## Ca<sub>2</sub>Mg<sub>2</sub>PAsI<sub>2</sub> [#10]
PET-MAD-S 1.6+D3(BJ) (machine-learned potential) results
bulk modulus: 37 GPa

## CaMgAu<sub>2</sub>Al [#22]
HSEsol results
computed energy band gap: 0.00 eV

## La<sub>3</sub>YO<sub>8</sub> [#8], with the lattice vectors of YLu<sub>3</sub>O<sub>8</sub>
HSE06 results
remark: without LO-TO splitting
top zone-centre optical mode: 1148 1/cm

## Ga<sub>6</sub>P<sub>2</sub>As<sub>3</sub>Sb [#25]
r²SCAN+rVV10 results
atomic volume: 22.5 Å3/atom

## MoWNi<sub>8</sub> [#83]
PBEsol results
E<sub>form</sub>: -0.12 eV per atom

## Sn<sub>7</sub>Ge [#121]
SCAN+rVV10 results
E<sub>form</sub>: 0.09 eV per atom

## magnesium orthovanadate [#64]
DD-RSH-CAM results
computed minimum vertical band gap: 6.993 eV
experimental value: optical gap = 3.85 eV (fundamental absorption boundary, optical absorption)

## In4BiN3 [P-43m]
PET-OMAD-S (machine-learned potential) results
isotropic shear modulus μ (Hill approximation): 23.37 GPa
Hill Young's modulus E<sub>H</sub>: 64.43 GPa
frequency of the highest optical mode at Γ in the computed cell: 424.8 1/cm
formation energy referenced to the F-43m phases of InN and InBi: 341.3 meV atom⁻¹
ν<sub>VRH</sub>: 0.379
longitudinal wave speed c<sub>L</sub> in a polycrystal: 4.013 km/s

## Rh<sub>6</sub>CuNiAl<sub>4</sub> [#139], biaxial ε<sub>∥</sub> = -2.25%, (100) plane
PET-OMat-S (machine-learned potential) results
lowest q = 0 optical phonon frequency ν<sub>opt</sub> (minus sign if imaginary): 58.48 1/cm

## Pd<sub>5</sub>SnSi [#123]
PBEsol results
E<sub>form</sub>: -0.65 eV per atom

## arsenic [#166]
rVV10 results
atomic volume: 29.1 Å3/atom
experimental value: As (Cmce): volume = 22.13 Å³/atom (diffraction)

## HfGeO4 [Cmmm], +3% biaxial strain in the (001) plane
MACE-MPA-0 (machine-learned potential) results
remark: without LO-TO splitting
top zone-centre optical mode: 712 1/cm

## Zn2Cd2Se3Te [Pm]
PBEsol results
atomic volume: 26.5 Å3/atom

## MgHg<sub>2</sub>Zn<sub>2</sub>Te<sub>5</sub> [#44]
PBEsol results
directionally averaged hole effective mass (harmonic mean): 0.117 m_e
isotropic shear modulus μ (Hill approximation): 16.27 GPa
Hill Young's modulus E<sub>H</sub>: 43.40 GPa
ν<sub>VRH</sub>: 0.334
longitudinal wave speed c<sub>L</sub> in a polycrystal: 3.221 km/s

## TaTiMoP<sub>3</sub> [#146]
r²SCAN+SOC results
atomic volume: 15.1 Å3/atom

## PbGaAlTe<sub>4</sub> [#125]
MACE-MPA-0 (machine-learned potential) results
isotropic shear modulus μ (Hill approximation): 11.22 GPa
Hill Young's modulus E<sub>H</sub>: 29.41 GPa
elastic constant C<sub>11</sub>: 31.64 GPa
elastic constant C<sub>12</sub>: 23.83 GPa
elastic constant C<sub>13</sub>: 15.36 GPa
elastic constant C<sub>33</sub>: 64.43 GPa

## BaCaF<sub>2</sub>Br<sub>2</sub> [#99]
PBEsol results
m<sub>e</sub>*: 0.56 m_e

## CdTlGaSe2Te2 [C2]
r²SCAN results
remark: without LO-TO splitting
top zone-centre optical mode: 239 1/cm

## Ga<sub>4</sub>N<sub>2</sub>PSb [#8]
r²SCAN results
remark: without LO-TO splitting
top zone-centre optical mode: 681 1/cm

## Ba4Li3AgAs4 [Imm2]
PET-OMat-S+D3(BJ) (machine-learned potential) results
remark: without LO-TO splitting
top zone-centre optical mode: 377 1/cm

## GaBNAs [#187]
evGW@r²SCAN results
computed energy band gap: 0.37 eV

## rock-salt InN [Fm-3m], -3% uniaxial strain along [110]
PBEsol+D3 results
elastic strain energy: 10.78 meV atom⁻¹
axial stress under uniaxial loading (tensile positive): -9.423 GPa

## CaSb<sub>2</sub>SnO<sub>6</sub> [#146]
PBEsol results
bulk modulus: 37 GPa

## MoCr<sub>7</sub> [#139], (001) in-plane biaxial strain of +2%, no out-of-plane cell relaxation
HSE06 results
lowest q = 0 optical phonon frequency ν<sub>opt</sub> (minus sign if imaginary): -58.15 1/cm